Simulation summary

Within DFT (LDA), orthorhombic TiWIr$_{3}$Ni$_{3}$ [Pmm2] (remark: doubtful: it includes the strain energy of another functional's geometry) is found to have a formation enthalpy of -0.38 eV/atom.
Within PBE+D3(BJ), trigonal NbWS$_{4}$ [P$\bar{3}$m1] ((0001) in-plane biaxial strain of -0.75%) is found to have a strain component in the direction normal to (0001) of 0.146 %.
Within DFT-PBE, L10 NiFe (uniaxial [001] strain of +0.75%) is found to have a unit-cell edge length a of 2.509 angstrom, a c of 3.602 angstrom, a volumetric mass density of 8.385 g/cc, an average nearest-neighbour interatomic distance of 2.509 angstrom, a minimum first-shell distance around Ni of 2.509 angstrom and a longest Ni bond length in the first coordination shell of 2.528 angstrom. In the lab, unstrained NiFe (tetrataenite, P4/mmm) shows a density of 8.275 g/cm³ (calculated from cell). In the lab, unstrained NiFe (tetrataenite, tetraauricupride type, P4/mmm) shows a = 2.533, c = 3.582 Å (primitive tetragonal cell, Z=1).
Within DFT-PBEsol, B31 NiSi ((001) in-plane biaxial strain of +3%) (remark: doubtful) is found to have an energy relative to the unstrained structure of 19.72 meV per atom.
fluorite HfO$_{2}$ was studied in DFT-HSE06, where its calculated E$_{g}$ (direct) equals 5.485 eV. Experiment gives HfO2 (monoclinic, P21/c) a smallest direct gap of 5.61 eV (powder, 300 K, diffuse reflectance).
Within rev-vdW-DF2, orthorhombic Mo3ReS8 [Imm2] (+1.5% [100] uniaxial strain) is found to have a cell volume per atom of 18.1 Å³/atom.
Within DFT-PBEsol, hexagonal GaTe is found to have a mean density of states in a window of roughly ±0.2 eV centred on E$_{F}$ of 0.024 states/eV per atom.
orthorhombic PbSe [Cmcm] was studied in HSE06@PBE, where its calculated energy gap equals 1.17 eV. In experiments on PbSe (Fm-3m), the band gap is 0.26 eV (295 K, optical absorption edge).
Cu3Au-type TaIr$_{3}$ was studied in vdW-DF-C09, where its mean density of states in a window of roughly ±0.2 eV centred on E$_{F}$ equals 0.367 states/eV per atom and its Fermi-surface average of v$_{F}$ equals 6.132 10⁵ m/s.
Within DFT-r2SCAN, 8H-SiC is found to have a conduction-band effective mass of 0.38 m_e. As measured, SiC (phase not stated) has an electron mass of 0.6 m_e (mean value).
trigonal Cs$_{2}$BaHfS$_{4}$ [P$\bar{3}$m1] was studied in DFT-PBE, where its mean density of states in a window of roughly ±0.2 eV centred on E$_{F}$ equals 0.824 states/eV per atom.
Within rigid-ion Morse (force field), GeSi3O8 [P2/m] (+3% uniaxial strain along [100]) is found to have an energy relative to the unstrained structure of 8.052 meV per atom and an axial stress under uniaxial loading (tensile positive) of 9.716 GPa.
trigonal ordered In$_{0.375}$Ga$_{0.25}$Al$_{0.375}$N [P3m1] (uniaxial [11$\bar{2}$0] strain of +1.2%) was studied in DFT-PBEsol, where its calculated E$_{g}$ (direct) equals 0.562 eV.
Within DFT-PBEsol, orthorhombic Ru$_{2}$CoRh [Pmm2] (remark: not the ground state) is found to have a mean density of states in a window of roughly ±0.2 eV centred on E$_{F}$ of 1.180 states/eV per atom, a Fermi-surface average of v$_{F}$ of 3.418 10⁵ m/s, a spin polarisation in the vicinity of the Fermi level of 4.98 %, a maximum local spin moment of 0.920 μB, a Drude ħω_p (rms average over x, y and z) of 6.342 eV and a (ρλ)_avg over directions of 5.320 10⁻¹⁶ Ω m².
Within DFT (LDA), trigonal Fe$_{3}$Co$_{4}$Ni$_{2}$Si$_{3}$ [P$\bar{3}$m1] (remark: doubtful: it includes the strain energy of another functional's geometry) is found to have a formation enthalpy of -0.33 eV/atom.
Within PBE+D3(BJ), monoclinic Hf$_{2}$TiSnS$_{8}$ [Cm] ((100) in-plane biaxial strain of -1.5%) is found to have a conduction-band effective mass of 0.49 m_e.
SnSi6C7 [R3m] (-3% uniaxial strain along [1-100]) was studied in DFT-PBEsol, where its energy relative to the unstrained structure equals 13.11 meV per atom and its axial stress under uniaxial loading (tensile positive) equals -12.56 GPa.
Within rigid-ion Morse (force field), BaSrZr2O6 [Pmm2] (-3% uniaxial strain along [100], other dimensions held) (remark: doubtful) is found to have an energy relative to the unstrained structure of 18.06 meV per atom and an axial stress under uniaxial loading (tensile positive) of -14.13 GPa.
Within PET-MAD-S 1.6 (machine-learned potential), orthorhombic ordered InSe$_{0.5}$S$_{0.5}$ [Pmn2$_{1}$] (remark: doubtful: it relaxed to a cell whose proportions differ from the given one's by over 8%) is found to have a shear modulus (VRH average) of 19.38 GPa, a Young's modulus E in the Hill approximation of 47.61 GPa, a Poisson's ratio (Voigt–Reuss–Hill average) of 0.229, a polycrystalline P-wave velocity of 3.192 km s⁻¹, a polycrystalline transverse sound velocity of 1.893 km s⁻¹ and a Debye temperature from elastic wave velocities of 210.3 K.
monoclinic TiNb$_{5}$ [P2/m] was studied in DFT-r2SCAN, where its mean density of states in a window of roughly ±0.2 eV centred on E$_{F}$ equals 1.365 states/eV per atom.
Within DFT-PBE, InGaP2 [Cm] (-0.75% uniaxial strain along [100]) is found to have a conduction-band effective mass of 0.08 m_e. When InGaP2 (alloy, F-43m) is measured, the electron mass is 0.092 m_e (film, optically detected cyclotron resonance).
Within DFT-PBE, MoRu2Co [P4/mmm] (on the lattice of NbRu2Co) is found to have a mean density of states in a window of roughly ±0.2 eV centred on E$_{F}$ of 0.928 states/eV per atom, a Fermi-surface average of v$_{F}$ of 3.795 10⁵ m/s, a shear modulus (VRH average) of 141.2 GPa, a Young's modulus E in the Hill approximation of 354.3 GPa, a second-order elastic constant C$_{11}$ of 380.4 GPa and a second-order elastic constant C$_{12}$ of 161.7 GPa.
Within DFT-PBE, rhombohedral Li$_{2}$SnWS$_{6}$ [R3] is found to have a cell volume per atom of 22.3 Å³/atom.
rhombohedral ordered AlP$_{0.5}$As$_{0.5}$ [R3m] was studied in DFT-PBE, where its hole effective mass m$_{h}$* harmonically averaged over directions equals 0.277 m_e, its shear modulus (VRH average) equals 43.11 GPa, its Young's modulus E in the Hill approximation equals 108.4 GPa, its second-order elastic constant C$_{11}$ equals 140.0 GPa and its second-order elastic constant C$_{12}$ equals 46.21 GPa.